[PBEsol] AlGaAs₂ (space group P3m1): theoretical electronic band gap = 0.9 eV
[GW (G₀W₀@PBE)] hexagonal gallium phosphide: theoretical electronic band gap = 2.0 eV [measured: GaP (P63mc): band gap 2.19 eV (nanostructure, film, 10 K, photoluminescence excitation)]
[r2SCAN+rVV10] GaBNP (space group Amm2), in the AlBNP lattice: theoretical electronic band gap = 0.0 eV
[r2SCAN+rVV10] GeBiSb₃Te₇ (space group P3m1): theoretical electronic band gap = 0.4 eV